Calculated properties

Compound; Space group; System; lab value; Theory; Average volume per atom [Å³ per atom]
orthorhombic intermetallic Mo3Pd5; Pmm2, #25; -; -; r2SCAN meta-GGA; 15.1
orthorhombic BaSr11Cu12Sc12Se36; Imm2, #44; -; -; r2SCAN meta-GGA; 22.8
monoclinic Cu2AlS3 (copper aluminum sulfide); Cc, #9; -; -; r2SCAN+rVV10; 17.9
hexagonal intermetallic Sr3Cu8Sn4; P6_3mc, #186; -; -; DFT (PBEsol); 19.0
tetragonal intermetallic Fe2Al3; I4/mmm, #139; -; -; r2SCAN meta-GGA; 12.4
cubic intermetallic WRu7; Fm-3m, #225; -; -; r2SCAN meta-GGA; 13.8
triclinic intermetallic Mn2Fe3Al4; P1, #1; -; -; r2SCAN meta-GGA; 13.2
Heusler LiAg2In; Fm-3m; -; volume = 17.72 Å³/atom (diffraction); r2SCAN meta-GGA; 17.7
rhombohedral Ta3C2 (tantalum carbide); R-3m, #166; -; -; r2SCAN meta-GGA; 12.7
Sr7W4O19; C2/m; -; -; HSE06 hybrid DFT; 13.3
PdZr23N12; Pmm2; no spin; -; r2SCAN meta-GGA; 16.0
MnSc8Al7F48; P-1; -; -; r2SCAN meta-GGA; 13.2
monoclinic BaCa3Pb2O8 (barium calcium lead oxide); Pm, #6; -; -; r2SCAN meta-GGA; 14.8
MgZr3Tc2; P4/mmm; -; -; r2SCAN meta-GGA; 19.5
Pd8Si2P; C2/m; -; -; r2SCAN meta-GGA; 14.3
Hf3Ta2Ge3; P63/mcm; -; -; r2SCAN meta-GGA; 18.0
rhombohedral intermetallic Ti6Al7; R-3m, #166; -; -; DFT (PBEsol); 15.8
triclinic Hg8Cd7VTe8S8; P1, #1; -; -; r2SCAN+rVV10; 29.4
orthorhombic intermetallic Th2Co2Tl; Cmmm, #65; -; -; r2SCAN meta-GGA; 21.6
CuIn3As2Se2; P-4m2; -; -; r2SCAN meta-GGA; 26.5
BaBiS2F; P4/nmm; -; -; HSE06+D3; 23.7
alpha-Fe2O3; R-3c; -; volume = 10.06 Å³/atom (diffraction); r2SCAN+U; 10.1
orthorhombic intermetallic Sr3NiZn2; Pnma, #62; -; -; r2SCAN+rVV10; 29.3
tetragonal Hf2N (hafnium nitride); P4_2/mnm, #136; -; -; r2SCAN meta-GGA; 15.3